Ra2TiReO6 in P-3m1
functional: r2SCAN+U
computed direct band gap: 0.97 eV

ZrCuSiAs-type LaZnAsO in P4/nmm
functional: HSE06
computed direct band gap: 1.31 eV
expt.: band gap = 1.5 eV (tetragonal ZrCuSiAs-type, quoted from earlier work)

BiF2OTl in P4/nmm
functional: HSE06
computed direct band gap: 3.85 eV

AsB2 in C2/m
functional: HSE06
computed direct band gap: 2.54 eV